formula & space group & case & functional & volume [Å³/atom] & expt. \\
\hline
rhombohedral Sb & R-3m & - & PET-OMat-S (machine-learned potential) & 32.0 & volume = 30.20 Å³/atom (diffraction) \\
paraguanajuatite (Bi$_{2}$Se$_{3}$) & - & (0001) biaxial strain, ε = +2% & PET-OMat-S+D3(BJ) (machine-learned potential) & 28.9 & unstrained Bi2Se3 (R-3m): volume = 28.38 Å³/atom (diffraction) \\
Gd$_{2}$Rh$_{15}$Ga$_{2}$C$_{3}$ & R-3m & - & PBE+U & 15.0 & - \\
CdCuS$_{2}$ & P3m1 & - & AM05 & 20.8 & - \\
wurtzite HgTe & - & - & LDA & 33.6 & HgTe (F-43m): volume = 33.85 Å³/atom (diffraction) \\
InAlP2 & P3m1 & - & SevenNet-l3i5 (machine-learned potential) & 23.5 & - \\
YAl$_{3}$N$_{4}$ & Pmmm & - & GGA-PBEsol & 10.0 & - \\
LaCu2Ge2 & I4/mmm & at 8 GPa & LDA & 16.1 & - \\
TiV$_{2}$ & Fd-3m & -0.75% axial strain in the [111] direction & PET-OMat-S (machine-learned potential) & 15.0 & - \\
GeSi$_{2}$O$_{6}$ & C222 & +1% axial strain in the [100] direction & rigid-ion Morse (force field) & 14.9 & - \\
FeCoPtNi & Pmmm & -0.75% axial strain in the [010] direction & GGA-PBEsol & 12.0 & - \\
Hf$_{3}$Ti$_{2}$Si$_{3}$ & P6$_{3}$/mcm & - & GGA-PBEsol & 16.7 & - \\
NbSSe & P-3m1 & - & GFN1-xTB (tight binding) & 16.3 & - \\
CoPt$_{2}$Fe & I-4m2 & - & EAM (force field) & 12.8 & - \\
rock-salt InP & Fm-3m & - & GFN1-xTB (tight binding) & 20.1 & InP (F-43m): volume = 25.41 Å³/atom (diffraction) \\
WMoS$_{2}$Se$_{2}$ & Pm & +1.5% axial strain in the [100] direction & GFN1-xTB (tight binding) & 18.2 & - \\